{"compound": "BaSrTi2O6", "space_group": "Amm2", "system": "+1.5% uniaxial strain along [001], other dimensions held", "method": "DFT-LDA", "remark": "doubtful", "hole mass (harmonic mean over directions) [m_e]": 1.241}
{"compound": "wurtzite indium antimonide", "system": "+0.5% biaxial strain in the (11-20) plane", "method": "DFT (PBE)", "lattice constant a [Å]": 4.694, "lattice constant c [Å]": 7.738, "density [g/cm³]": 5.344, "mean distance to the nearest neighbour [Å]": 2.875, "shortest distance from Sb to its first shell of neighbours [Å]": 2.875, "longest distance from Sb to its first shell of neighbours [Å]": 2.890, "lab value": "InSb (P63mc): a = 4.571, c = 7.522 Å (nanostructure, X-ray diffraction); unstrained InSb (cubic -43m, F-43m): density = 5770 kg/m³"}
{"compound": "Ag2CeYSe4", "space_group": "C2/m", "method": "MACE-MPA-0 (machine-learned potential)", "bulk modulus [GPa]": 49}
{"compound": "Zn2AsI", "space_group": "P3m1", "method": "PBE+D3(BJ)", "volume [Å³/atom]": 27}
{"compound": "GeSi7TaW3", "space_group": "No. 8", "method": "PET-OMat-S (machine-learned potential)", "volume [Å³/atom]": 14}
{"compound": "Bi2S3 (bismuth sulfide)", "space_group": "No. 62", "system": "+2% uniaxial strain along [010]", "method": "PBE+D3(BJ)", "mean electron effective mass [m_e]": 0.37, "lab value": "Bi2S3 (Pnma): electron mass = 0.76 m_e (polycrystal, 3.4e+19 carriers per cm³, 295 K)"}
{"compound": "Li2Co3F8", "space_group": "R-3m", "method": "DFT-LDA", "net magnetic moment [μB/atom]": 0.7}
{"compound": "CuPt", "space_group": "No. 123", "system": "+1.5% shear strain between [100] and [001]", "method": "EAM (force field)", "energy relative to the unstrained cell [meV/atom]": 0.799, "shear stress [GPa]": 1.281}